First-principles data

formula & symmetry & case & theory & remark & result & expt. \\
\hline
Ga$_2$Te$_5$ & I4/m, tetragonal & - & r2SCAN & - & 300 K energy gap at the r²SCAN+rVV10 level 1.05 eV & Ga2Te5 (I4/m): smallest direct gap 1.36 eV (film, optical absorption corrected for scattering) \\
rock-salt CsBr & - & hole transport & r²SCAN with spin–orbit coupling & - & maximum PF/τ at 300 K 32 ×10¹⁰ W/(m K² s); maximum PF/τ at 600 K 46 ×10¹⁰ W/(m K² s); maximum PF/τ at 900 K 46 ×10¹⁰ W/(m K² s) & - \\
CsCuS4 & P212121 & - & r²SCAN with spin–orbit coupling & The holes are so heavy that they may hop rather than move in bands, which the calculation assumes & Seebeck coefficient along a at zero doping and T = 900 K -466 uV/K; Seebeck tensor component S$_{bb}$ at 900 K without doping 66 uV/K; Seebeck coefficient S$_c$ of the undoped material at 900 K -112 uV/K & - \\
SiNF & Pmn2$_1$, orthorhombic & - & r²SCAN+rVV10 and r²SCAN & - & hole Fröhlich coupling constant 2.73; binding energy E$_{pol}$ of a hole polaron 271 meV; polaron effective mass m$_p$* (holes) 3.6 m_0; average longitudinal optical (LO) phonon energy 96 meV & - \\